{"compound": "SrZn2P2(11-20)", "space_group": "P-3m1", "system": "4.0 Å film", "measured": "SrZn2P2 (P-3m1): ionisation energy 5 eV (powder, photoelectron yield spectroscopy)", "method": "HSE06", "ionization potential [eV]": 4.5}
{"compound": "titanium(IV) sulfide", "space_group": "C2/m", "system": "isolated sheet, 1 layer", "method": "r²SCAN-L", "ionization potential [eV]": 6.0}